Computed values

[r2SCANh] cesium bismuth bromide (P3̄m1): cell parameter a = 8.032 Å, c lattice constant = 9.928 Å; vs expt.: a = 7.969, c = 9.858 Å (trigonal (I), 300 K, powder XRD)
[r2SCAN0] Ba2NiWO6 (Fm-3m): cell parameter a = 8.040 Å; vs expt.: a = 8.06 Å (powder, diffraction)
[revTPSS] defect chalcopyrite cadmium thiogallate (I4̄): cell parameter a = 5.610 Å, c lattice constant = 10.190 Å; vs expt.: a = 5.577, c = 10.08 Å (thiogallate)
[hybrid DFT (HSE06)] kesterite-type copper zinc germanium selenide: cell parameter a = 5.640 Å, c lattice constant = 11.136 Å; vs expt.: a = 5.61 Å (X-ray diffraction)
[DFT-PBEsol] Lu₅Ge₃ (lutetium germanide) (P6₃/mcm): cell parameter a = 8.195 Å, c lattice constant = 6.121 Å; vs expt.: a = 8.24, c = 6.17 Å (hexagonal)
[DFT (r2SCAN)] ytterbium titanate (Fd3̄m): cell parameter a = 10.016 Å; vs expt.: a = 10.034 Å (293 K, diffraction)
[DFT (r2SCAN)] orthorhombic CsPbBr3 (Pnma): cell parameter a = 8.454 Å, length of lattice vector b = 11.804 Å, c lattice constant = 8.128 Å; vs expt.: a = 5.874 Å (perovskite, on the paper's own axes)
[HSE06+D3] CeB4 (P4/mbm): cell parameter a = 7.151 Å, c lattice constant = 4.076 Å; vs expt.: a = 7.208, c = 4.091 Å
[r2SCAN-L] zirconium triiodide (Pmmn): cell parameter a = 6.682 Å, length of lattice vector b = 13.088 Å, c lattice constant = 7.565 Å; vs expt.: a = 6.679, b = 12.594, c = 7.292 Å (293 K, diffraction, on the paper's own axes)
[OFR2] Lu₅Si₃ (lutetium silicide) (P6₃/mcm): cell parameter a = 8.146 Å, c lattice constant = 6.091 Å; vs expt.: a = 8.21, c = 6.14 Å (Mn5Si3 type)
[hybrid DFT (HSE06)] intermetallic Au₂HfAl (Fm3̄m): cell parameter a = 6.582 Å; vs expt.: a = 6.55 Å (Cu2AlMn type, from two-phase alloy of this nominal composition, X-ray powder diffraction)
[AM05] FeCr2O4 (Fd-3m): cell parameter a = 8.261 Å; vs expt.: a = 8.36 Å (spinel)
[rev-vdW-DF2] orthorhombic dicalcium germanide: cell parameter a = 7.552 Å, length of lattice vector b = 4.819 Å, c lattice constant = 8.971 Å; vs expt.: a = 7.734, b = 4.834, c = 9.069 Å (diffraction, on the paper's own axes)
[DFT (r2SCAN)] orthorhombic Ag₈SiS₆ (remark: it relaxed far from the starting structure): cell parameter a = 15.082 Å, length of lattice vector b = 7.466 Å, c lattice constant = 10.564 Å; vs expt.: a = 15.058, b = 7.436, c = 10.541 Å (298 K, powder XRD, on the paper's own axes)
[BLYP] Li2ZrF6 (P-31m): cell parameter a = 5.085 Å, c lattice constant = 4.730 Å; vs expt.: a = 4.98, c = 4.66 Å
[r2SCAN0] β-NaFeO2-type LGSe: cell parameter a = 6.846 Å, length of lattice vector b = 8.247 Å, c lattice constant = 6.557 Å; vs expt.: a = 6.832, b = 8.237, c = 6.535 Å (diffraction, on the paper's own axes)